DFT results

[HSE] In3PAs2 (space group P3m1), (11-20) facet, 8.5 Å film: computed energy band gap = 1.69 eV [measured: bulk In3PAs2 (alloy, F-43m): band gap = 0.7 eV (0 K, transmission edge and photoluminescence)]